NaCsGeBr₆ (space group F4̄3m) by HSE06@PBE => theoretical smallest direct gap 1.212 eV
InAlP2 (space group P-4m2), +0.5% uniaxial strain along [001] by r2SCAN+rVV10 => theoretical smallest direct gap 2.096 eV; vs measured: Al0.5In0.5P (alloy, F-43m): smallest direct gap = 2.69 eV (film, 5 K)
SnSi₅ (space group Imm2) by DFT-PBEsol => theoretical smallest direct gap 0.474 eV
Na₂H₂OTe (space group Pm), under uniaxial strain of -1% in the [010] direction by HSE06@PBE => theoretical smallest direct gap 2.464 eV
BePO3, sheet by revPBE => theoretical smallest direct gap 3.776 eV
Hf₃SnS₈ (space group P3̄m1), (0001) biaxial strain, ε = +1% by DFT-PBEsol => theoretical smallest direct gap 1.710 eV
Sc2GaAlO6 (space group Cm) by DFT (r2SCAN) => theoretical smallest direct gap 3.448 eV
AgYO₂ (space group P6₃/mmc), (112̄0) biaxial strain, ε = -0.5% by HSE06@PBE => theoretical smallest direct gap 4.373 eV
In₃GaTe₂Se₂ (space group P3m1), (0001) biaxial strain, ε = +3% by B3LYP (remark: doubtful: the step to a band edge, which was taken from another method's bands, may not hold here) => theoretical smallest direct gap 0.167 eV
Sc₃GaN₄ (space group Cmmm) by DFT-PBEsol => theoretical smallest direct gap 0.429 eV
cubic TiO₂ (space group Fm3̄m) by PBEsol0 => theoretical smallest direct gap 3.857 eV; vs measured: TiO2 (anatase, I41/amd): smallest direct gap = 3.98 eV (experiment quoted from earlier work)
AlAs (space group Pa3̄) by hybrid DFT (HSE06) => theoretical smallest direct gap 0.918 eV; vs measured: AlAs (zinc blende, F-43m): smallest direct gap = 2.9 eV (photoresponse of surface barrier contact)
MoSSe (space group P6̄m2), +1.8% shear deformation between [11̄00] and [112̄0] by DFT (LDA) => theoretical smallest direct gap 0.996 eV
SnSi₂O₆ (space group C2), (100) biaxial strain, ε = +2.4% by GW (G0W0 from PBE) => theoretical smallest direct gap 6.309 eV
Rh2O3(II)-type In₂O₃ by HSE06+D3(BJ)-ATM => theoretical smallest direct gap 2.479 eV; vs measured: In2O3 (cubic, Ia-3): band gap = 2.8 eV (direct)
Sn₄S₅Se₃, nanosheet, +1% in-plane uniaxial strain perpendicular to the shortest lattice vector by PW91 => theoretical smallest direct gap 1.044 eV
cubic perovskite PbSnO3 (space group Pm-3m) by GW (G0W0 from PBE) => theoretical smallest direct gap 3.417 eV; vs measured: PbSnO3 (Fd-3m): band gap = 2.8 eV (powder, UV-vis diffuse reflectance)
Al₂PAs (space group R3m), (0001) biaxial strain, ε = -1.5% by HSE06@PBE => theoretical smallest direct gap 2.936 eV
PbSiC2 (space group P63mc) by GW (G0W0 from PBE) => theoretical smallest direct gap 1.238 eV
6H-SiC by hybrid DFT (HSE06) => theoretical smallest direct gap 4.147 eV; vs measured: SiC (3C, F-43m): smallest direct gap = 6.0 eV (298 K)
B₂NP (space group P3m1), uniaxial [0001] strain of +3%, laterally clamped by GFN1-xTB (tight binding) => theoretical smallest direct gap 0.950 eV
AgAl₅Se₈ (space group F4̄3m) by HSE06@PBE => theoretical smallest direct gap 1.280 eV
Al2ZrO5 (space group Cmcm), +1.12% shear strain between [100] and [001] by DFT (r2SCAN) => theoretical smallest direct gap 5.466 eV
Al2SeS (space group Pmn21), +1% uniaxial strain along [001] by DFT-PBE => theoretical smallest direct gap 1.802 eV